DFT results

NbMoTe4, ultrathin sheet, ε_biax = +4% in plane by DFT (PBEsol) => ⟨dNN⟩ 2.740 angstrom, height difference Δz between the highest and lowest atoms 3.657 angstrom, shortest Nb–neighbor distance in the first coordination shell 2.777 angstrom, maximum distance from Nb to its first-shell neighbors 2.807 angstrom
ScGaN2 [P3m1], on the lattice of ScAlN2 by DFT (PBE) => calculated minimum direct energy gap 2.428 eV
theta-aluminum oxide [C2/m] by DFT-LDA => average electron effective mass 0.39 mₑ
CsRbHfCl6 [F-43m] by DFT (PBE) => Hill shear modulus 4.62 GPa, aggregate Young's modulus Y (VRH) 11.86 GPa, single-crystal elastic constant C11 14.20 GPa, single-crystal elastic constant C12 6.59 GPa, single-crystal elastic constant C44 5.26 GPa
tau-Zr2Ni21B6 by DFT (PBE) => unit-cell parameter a 10.58 angstrom [experiment: a = 10.628 Å (diffraction)]
monoclinic Ti3Nb2Ru5 [P2/m], -0.8% [100] uniaxial strain by DFT (PBEsol) => cell volume per atom 14.6 Å³/atom
monoclinic Si4CSn3 [Pm] by DFT (PBEsol) => calculated energy band gap 0.00 eV
BaCaZr2O6 [Pmm2] by DFT (PBE) => Debye temperature from elastic constants 464.5 K